Computed values

Compound & Symmetry & Case & Method & Result & measured \\
\hline
Si: silicon with 1 B and 1 Sb added, and 4 Si removed, structure 1e22b5 & - & - & our DFT code (PBEsol) & energy referenced to the starting point -1.46 eV & - \\
Al2Sc2ZnO7 & R3m & (11-20) face & r²SCAN & IP 5.84 eV & - \\
LaSr2F7 & Imm2 & - & r²SCAN & net spin moment 0.00 μB per atom & - \\
wolframite InTaO4 & P2/c & - & a learned potential, on slabs that it relaxed and DFT didn't & ⟨γ⟩_Wulff (MLIP-relaxed slabs, not DFT-relaxed) 1.36 J/m²; percentage area of the dominant form in the equilibrium habit, from slabs optimised with a machine-learned interatomic potential and not DFT 33 %; equilibrium crystal shape (ECS) flatness (slabs relaxed by ML potential, not DFT) 1.19; elongation of the Wulff construction from slabs optimized with a machine learning interatomic potential but not with DFT 1.28; sphericity Ψ of the Wulff construction from slabs optimized with a machine-learned interatomic potential and not with DFT 0.92 & - \\
CdMg2F6 & P-31m & - & r²SCAN & net spin moment 0.00 μB per atom & - \\
Cu4Pt4La3 & Immm & - & r²SCAN & V/N 19.4 Å3/atom & - \\
Rh2CrTe4 & C2/m & - & r²SCAN+rVV10 & site magnetic moment (max.) 3.48 Bohr magnetons; saturation magnetisation μ_0M_s 0.00 T; magnitude of the spin polarization at the Fermi level 0.0 %; lowest energy among non-FM spin configurations, referenced to FM -21 meV per magnetic atom & - \\
Al8Cu4Hf & I4/mmm & - & r²SCAN & V/N 14.4 Å3/atom & - \\
HgAg & P-3m1 & - & r²SCAN & net spin moment 0.00 μB per atom & - \\
B2 AlIr & Pm-3m & - & r²SCAN+rVV10 & net spin moment 0.00 μB per atom & - \\
UThSi & P4/nmm & - & r²SCAN & net spin moment 0.00 μB per atom & - \\
TaSiSb & P4/nmm & compare: mixture & RPBE against the same mixture & ΔE_RPBE vs. competing-phase mixture 93 meV atom⁻¹ & - \\
SnLiBr3 & R3c & - & r²SCAN+rVV10 & crystallographic density Dx 4.22 g/cm3; ΔE vs. competing phases 25 meV atom⁻¹; E_coh 3.08 eV atom⁻¹ & - \\
matlockite lead fluorochloride & - & - & DD-r²SCANH with spin-orbit coupling & calculated energy gap 5.03 eV & band gap = 5.2 eV (single crystal, reflection spectroscopy) \\
CdYNaF6 & P3 & (11-20) face, against: GaAs & r²SCAN+rVV10 & ionisation potential from a semi-local functional 9.16 eV; electron affinity (semilocal DFT) 3.07 eV & - \\
Sr in a 30 nm thick Ga18In18N36 layer & - & - & VASP (HSE06 on PBE+U geometries) & defect energy level relative to the valence band maximum 0.8182 eV; electron capture barrier height 0.0597 eV; log₁₀ of the SRH-limited carrier lifetime -9.32 s; decimal logarithm of the internal quantum efficiency at 10 amperes per square centimetre -2.56 % & - \\
CaYSi2 & Pmn21 & - & r²SCAN & calculated energy gap 0.00 eV & - \\
PtLuBa & P4/nmm & (001) face & r²SCAN+rVV10 & E_vac − EF 2.21 eV & - \\
Rb2B9C2N7 & Amm2 & - & r²SCAN & ΔEf -1.05 eV atom⁻¹ & - \\
BiBeZr & Cmcm & - & r²SCAN & V/N 21.9 Å3/atom & - \\
Al3GaAs3P (1.4 µm, 1e15 cm⁻³ doping) & - & - & golden-rule ionisation rates on PBE orbitals with energies matched to HSE06 & impact ionisation threshold for electrons 3.50 eV & - \\
V2AlNa2KO8 & P-3m1 & - & DD-r²SCANH & excess of the smallest direct bandgap over the fundamental bandgap at the DD-r2SCANH level 0.00 eV & - \\
HfZrSe & P4/nmm & - & r²SCAN+rVV10 & crystallographic density Dx 9.28 g/cm3; E_coh 6.02 eV atom⁻¹; N(EF) 0.501 per eV per atom & - \\
Al3Ca2Ba2Si3 & Amm2 & - & GGA-PBE & ΔEf -0.37 eV atom⁻¹ & - \\